O5V2 (C2/m)
functional: r²SCAN+rVV10
computed E_gap: 2.39 eV
observed: O5V2 (orthorhombic alpha-O5V2, Pmmn): optical gap 2.47 eV (powder, UV-Vis absorption)

BeO3Ti (Amm2)
functional: r²SCAN, of the electrons alone, at long wavelengths
refr. index: 1.913
birefringence δ: 0.298

GeO6RaTe (P312)
functional: r²SCAN
magnetization M: 0.00 Bohr magnetons per atom

AgTmGe2S4 (Cm)
functional: r²SCAN+rVV10
volume: 20.7 A^3/atom